Computed values

Task: estimate the r2SCAN shifted to the HSE06 gap result for RbAg2PS4 (I-42m).
Answer: refractive index in the long-wavelength limit 2.29, ion-clamped dielectric constant 5.22, index of refraction at 589 nm 2.40, Δn (long-wavelength limit) 0.124, birefringence at 589 nm 0.136 and E_onset (direct absorption, α = 1/μm) 3.42 eV

Task: estimate the r2SCAN result for Y₄PdAg₂Al (R-3m).
Answer: shortest Y–Pd distance 3.00 Å, shortest Y–Ag distance 3.03 Å and shortest Y–Al distance 3.15 Å

Q: What does r2SCAN give for FeNi₃Zn (C2/m)?
A: The ρλ along the worst axis is 12.4 ×10⁻¹⁶ Ω m² and the spin polarisation of the current is 75 %.

Task: estimate the r2SCAN result for BiCuPdS₃ (P2₁2₁2₁).
Answer: elastic tensor component C44 19.2 GPa, elastic tensor component C55 35.0 GPa and elastic tensor component C66 33.1 GPa

Task: estimate the r2SCAN+rVV10 result for Y₂SiAt₂ (R-3m).
Answer: m*_DOS (electrons) 1.7 m0, conduction band effective density of states Nc at 300 K 5.4e+19 cm⁻³, ΔE to next CB 2.49 eV, hole effective mass mh* 0.73 m0, mh* (DOS) 1.5 m0 and effective density of states in the valence band at 300 K 4.6e+19 cm⁻³

Task: estimate the r2SCAN result for Mg4Pd2PtAu (R-3m).
Answer: shortest Mg–Pd distance 2.71 Å, shortest Mg–Pt distance 2.71 Å and shortest Mg–Au distance 2.77 Å

Task: estimate the r2SCAN result for Ba₄AgAu₂ (Pnma).
Answer: mean Bader atomic volume of barium 35.7 Å3, mean Bader atomic volume of silver 51.3 Å3 and mean Bader atomic volume of gold 48.2 Å3

Task: estimate the r2SCAN+U result for Bi₂FeTiO₆ (P1).
Answer: K0 90 GPa

Task: estimate the r2SCAN+rVV10 result for Ba2GaBi4 (I4/mmm).
Answer: formation energy from the elements -0.6 eV/atom

Task: estimate the r2SCAN result for V₂Ni (Fmmm).
Answer: unscreened free-electron (Drude) plasma energy 5.41 eV, smallest principal Drude plasma energy ħω_p 4.64 eV, first (lowest) plasmon energy 14.01 eV, plasmonic quality factor −ε1/ε2 at 633 nm 0.25, opaque-surface solar absorptance α_sol 35 % and VLT (10 nm film) 18 %

Task: estimate the r2SCAN result for skutterudite PrFe₄Sb₁₂.
Answer: magnitude of the Fe spin magnetic moment with spin-orbit coupling, excluding 4f moments 1.17 μB

Task: estimate the r2SCAN result for LaYSc₂ (Cmmm).
Answer: imaginary part of the interband dielectric function at 3 eV 10 and imaginary part of the interband dielectric function at 5 eV 4.2

Q: What does r2SCAN+rVV10 give for C18H20Cu2I2N2O4S2 (P-1)?
A: The me* along a is 2.5 m0.

Q: What does r2SCAN+rVV10 give for PtC₁₀N₂H₁₀Cl₄ (C2/m)?
A: The V/N is 11 Å^3/atom.
As measured, it has a volume of 11.74 Å³/atom (173 K, diffraction).

Task: estimate the r2SCAN result for TlRu2(P2O7)2 (P-1).
Answer: formation energy from the elements -1.9 eV/atom

Task: estimate the r2SCAN result for Ag₉BS₆ (P1).
Answer: elastic tensor component C24 -1.6 GPa, elastic tensor component C25 1.0 GPa, elastic tensor component C26 4.6 GPa, elastic tensor component C34 0.3 GPa, elastic tensor component C35 0.3 GPa and elastic tensor component C36 1.7 GPa

Task: estimate the r2SCAN result for Mg₂SiSe₄ (Pnma).
Answer: principal EFG component Vzz at the Si site -0.58 ×10²¹ V/m² and EFG asymmetry parameter η at the Si site 0.24

Task: estimate the r2SCAN result for Ca₃LaB₂₄ (Cmmm).
Answer: mean Bader atomic volume of calcium 13.1 Å3, mean Bader atomic volume of lanthanum 19.5 Å3 and mean Bader atomic volume of boron 9.4 Å3

Task: estimate the r2SCAN result for Nb₅Rh₄Au (P4/mmm).
Answer: Nb 4d PDOS per atom integrated over occupied states 4.2, Nb 4d-band center vs. EF (occupied states) -2.39 eV, Rh 4d PDOS per atom integrated over occupied states 8.2, Rh 4d-band center vs. EF (occupied states) -3.01 eV, Au 5d PDOS per atom integrated over occupied states 9.5 and Au 5d-band center vs. EF (occupied states) -5.34 eV

Q: What does r2SCAN give for LiCa₂TcN₄ (Pmn2₁)?
A: The hull distance is 0.0 meV per atom, the crystal binding energy relative to isolated atoms is 4.75 eV/atom and the ρ is 3.26 g/cc.

Q: What does r2SCAN give for CuSnSbS4 (Imma)?
A: The principal EFG component Vzz at the Cu site is 1.31 ×10²¹ V/m², the EFG asymmetry parameter η at the Cu site is 0.80, the unsigned quadrupole coupling constant (QCC) of Cu is 6.98 MHz, the highest-frequency Cu NQR line is 3.85 MHz, the principal EFG component Vzz at the Sn site is -3.96 ×10²¹ V/m² and the EFG asymmetry parameter η at the Sn site is 0.34.

Q: What does r2SCAN give for CaGd₂S₂F₄ (I4/mmm)?
A: The ⟨q_Bader⟩(Ca) is 1.69 e, the ⟨q_Bader⟩(Gd) is 2.09 e, the ⟨q_Bader⟩(S) is -1.26 e and the ⟨q_Bader⟩(F) is -0.84 e.

Q: What does r2SCAN give for Ti₃CrCo₂ (Cmmm)?
A: The L* (CIELAB colour) is 77, the a* coordinate in CIELAB color space is 1, the CIE b* is -2 and the C* value in CIELAB color space is 2.

Q: What does r2SCAN give for ScCoB4 (Pbam)?
A: The ⟨q_Bader⟩(Sc) is 1.69 e, the ⟨q_Bader⟩(Co) is 0.27 e and the ⟨q_Bader⟩(B) is -0.49 e.